{"formula": "rock-salt lead selenide", "case": "neutral missing Pb atom, simulation box of 32 atoms", "xc": "AM05", "calculated widest band gap in the vicinity of the Fermi level [eV]": 0.373, "calculated energy of the lowest unoccupied state relative to the highest occupied state [eV]": 0.000, "measured": "undoped PbSe (Fm-3m): band gap = 0.27 eV (approximate)"}
{"formula": "GaAl3As3Bi", "sg": "R3m, #160", "case": "(11-20) face, 6.2-Å-thick slab", "xc": "PBEsol", "remark": "doubtful: the gap is so narrow that the bands may be crossed or inverted", "calculated min. direct gap [eV]": 0.043}
{"formula": "B2 SiRu", "case": "(110) face, 8.2-Å-thick slab", "xc": "revPBE", "calculated Eg [eV]": 0.0, "measured": "bulk SiRu (P213): band gap = 0.26 eV (electrical transport)"}
{"formula": "Sr2SeS", "sg": "P4/mmm, #123", "xc": "LDA", "conduction-band effective mass [m0]": 0.37}
{"formula": "CaCdSbI", "sg": "Pmm2, #25", "xc": "PBE", "highest Γ-point phonon frequency of the simulation cell [cm^-1]": 193.9}
{"formula": "rutile VO2", "sg": "P42/mnm", "case": "(100) surface, 4.6 Å film", "xc": "PET-OMAD-S (machine-learned potential)", "γ_surf [J/m2]": 0.9}
{"formula": "Sc2Ge4TaNbO16", "sg": "C2, #5", "xc": "HSE06", "remark": "doubtful: it includes the strain energy of another functional's geometry", "energy of mixing ΔE_mix (reference states: ScGe2NbO8 and ScGe2TaO8, both in space group I-4) [meV per atom]": -0.067}
{"formula": "chalcopyrite CdGeAs2", "sg": "I-42d", "case": "(110) surface, 8.4 Å film", "xc": "PBEsol", "conduction band minimum below the vacuum level [eV]": 4.4}
{"formula": "SnSi3", "sg": "C2/m, #12", "case": "(110) face, H-terminated 7.7 Å slab", "xc": "PBE0@PBE", "calculated Eg [eV]": 2.9}
{"formula": "GaAlP2", "sg": "Cm, #8", "xc": "r²SCAN", "E_f [eV per atom]": -0.6}
{"formula": "rutile-type silica", "xc": "PBE+D4", "E_f [eV per atom]": -2.7, "measured": "formation enthalpy = -874.4 kJ/mol, or -3.0207 eV/atom (stishovite, 298 K)"}
{"formula": "hcp scandium", "sg": "P6_3/mmc, #194", "case": "(10-10) face, 17.2-Å-thick slab", "xc": "LDA", "remark": "doubtful: it includes the strain energy of another functional's geometry", "γ_surf [J/m2]": 1.3}
{"formula": "half-Heusler MnCoSb", "sg": "F-43m, #216", "case": "Cu-for-Co substitution, 1 out of 8", "xc": "PBEsol", "remark": "doubtful: the average over energy may be far from the value at the Fermi level itself, and can even change the other way", "spin polarization near the Fermi level [%]": 68.70}
{"formula": "zinc-blende SiGe", "sg": "F-43m, #216", "xc": "LDA", "calculated Eg [eV]": 0.5, "measured": "Si0.5Ge0.5 (alloy, amorphous): optical gap = 1.45 eV (film, hydrogenated a-Si,Ge:H, about 50 at.% Ge, glow discharge, Tauc plot)"}
{"formula": "In2SeS", "sg": "P3m1", "xc": "GLLB-SC", "calculated min. direct gap [eV]": 1.173}
{"formula": "Mo2Se3Te", "sg": "P3m1, #156", "case": "neutral Se-on-Te antisite, simulation box of 24 atoms", "xc": "rev-vdW-DF2", "mean radial displacement of the defect's first coordination shell (positive outward) [Å]": -0.033, "largest displacement magnitude among host-lattice atoms [Å]": 0.033}
{"formula": "InGaO3", "sg": "R-3", "xc": "PBE", "calculated Eg [eV]": 1.8, "measured": "InGaO3 (β-Ga2O3 type, C2/m): band gap = 3.3 eV (approximate)"}
{"formula": "Ba2TiVS6", "sg": "P-3m1, #164", "xc": "PBE", "net spin moment [Bohr magnetons per atom]": 0.0}
{"formula": "BaSiN2", "sg": "Cmce, #64", "case": "(001) face, 3.8-Å-thick slab", "xc": "PBEsol", "conduction band minimum below the vacuum level [eV]": 1.5}
{"formula": "CaNiPI", "sg": "R3m, #160", "case": "ultrathin sheet, number of layers: 1", "xc": "PET-OMat-S (machine-learned potential)", "remark": "doubtful: it includes the strain energy of another functional's geometry", "E_f [eV per atom]": -0.8}
{"formula": "antimony selenide (Sb2Se3)", "sg": "Pnma, #62", "case": "ultrathin sheet, number of layers: 1", "xc": "PBE+D3(BJ)", "E_f [eV per atom]": -0.1}
{"formula": "Pt2GeSi", "sg": "P2_1/m, #11", "case": "(010) face, 7.4-Å-thick slab", "xc": "PBE", "E_vac − EF [eV]": 4.7}
{"formula": "HfNbCN", "sg": "P3m1, #156", "case": "neutral missing Nb atom, simulation box of 36 atoms", "xc": "PBE", "mean radial displacement of the defect's first coordination shell (positive outward) [Å]": 0.091, "largest displacement magnitude among host-lattice atoms [Å]": 0.128}
{"formula": "LiScS2", "sg": "R-3m", "case": "(11-20) surface, 7.4 Å film", "xc": "PBEsol", "calculated Eg [eV]": 2.0}
{"formula": "gray arsenic", "sg": "R-3m, #166", "case": "ultrathin sheet, 2 layers thick", "xc": "r2SCAN+D3(BJ)", "conduction band minimum below the vacuum level [eV]": 4.0}
{"formula": "scandium tantalate (ScTaO4)", "sg": "Cmmm, #65", "case": "neutral Ta-on-Sc antisite, supercell size: 24 atoms, reference: pure elements", "xc": "PBE", "formation enthalpy [eV]": 3.4}
{"formula": "LaYH6O6", "sg": "P-6", "xc": "SevenNet-0 (machine-learned potential)", "remark": "doubtful: the cell is unstable against strain in DFT", "bulk modulus K [GPa]": 63}
{"formula": "sodium bismuth titanate (NaBiTi2O6)", "sg": "R3, #146", "case": "neutral missing Ti atom (6-fold site), simulation box of 30 atoms", "xc": "PBE0", "calculated energy of the lowest unoccupied state relative to the highest occupied state [eV]": 2.561, "total magnetic moment per cell [μB]": 2, "maximum spin magnetic moment on a single atom [μB]": 0.708}
{"formula": "Ti3Pd5", "sg": "P4/mmm", "xc": "MEAM (force field)", "atomic volume [Å³ per atom]": 15}
{"formula": "Co2FeAl", "sg": "P4/mmm, #123", "case": "(110) face, 6.1-Å-thick slab", "xc": "PBEsol", "remark": "doubtful: it includes the strain energy of another functional's geometry", "γ_surf [J/m2]": 2.7}
{"formula": "TaVTeSe7", "sg": "P1, #1", "xc": "PBEsol", "remark": "doubtful: it includes the strain energy of another functional's geometry", "energy of mixing ΔE_mix (reference states: TaVTe8 and TaVSe8, both in space group P422) [meV per atom]": 1.004}
{"formula": "Mo2AsP", "sg": "Pmc21", "case": "(010) surface, 6.4 Å film", "xc": "PBE", "density of electronic states g(E) within roughly 0.2 eV on either side of the Fermi level [states/eV per atom]": 0.701}